First-principles data

When a freestanding sheet of Si₂Ge₂H (H → Cl in the outermost H layer) is calculated with HSE06@PBE, the computed smallest direct gap is 1.158 eV.
When the alpha-quartz silica(0001) surface (12.7 Å thick) is calculated with PBEsol, the computed band gap is 3.74 eV. In experiments on bulk SiO2 (quartz, P3121), the band gap is 9.0 eV (approximate).
When the (010) surface of C54 TiSi2 [Fddd] (6.1 Å film) is calculated with LDA, the work function is 4.92 eV. In the lab, TiSi2 (Fddd) shows a work function of 4.1 eV.
We ran LDA on the Sr₂CuO₄(001) surface [I4/mmm] (6.0 Å thick) and found that its work function is 4.09 eV.
We ran PBE on Ti2Nb2C3N [I4/mmm] and found that its density of states within about 0.4 eV of the Fermi level is 0.324 states/eV per atom.
We ran rVV10 on a freestanding sheet of GeBiSbTe₄ [R3m] (2-layer slab) (remark: doubtful) and found that its electron affinity is 4.36 eV.
We ran PBEsol on ordered Al₀.₅Ga₀.₅P [Cm] and found that its mean distance from P to its 4 nearest neighbours is 2.362 Å.
We ran MACE-MPA-0 (machine-learned potential) on lanthanum lutetium oxide [P3m1] and found that its volume is 14.7 Å³/atom.
When a freestanding sheet of 3R graphite (carbon) (1-layer) is calculated with r²SCAN (remark: doubtful), the work function is 4.30 eV. In experiments on C (graphene, P63/mmc), the work function is 4.34 eV (monolayer, film).
When CuSnO2 [P4mm] is calculated with PBE+D3(BJ), the lattice constant a is 3.858 Å, the density is 5.909 g/cm³, the mean distance to the nearest neighbour is 2.035 Å and the mean spacing of the layers is 4.045 Å.
When Al₂NP [P3m1] is calculated with PET-OMat-S (machine-learned potential), the lowest optical phonon at the zone centre (negative if imaginary) is 149.1 cm⁻¹.
When WIrO₄ [Cmmm] is calculated with TPSS, the density of states within about 0.4 eV of the Fermi level is 0.290 states/eV per atom.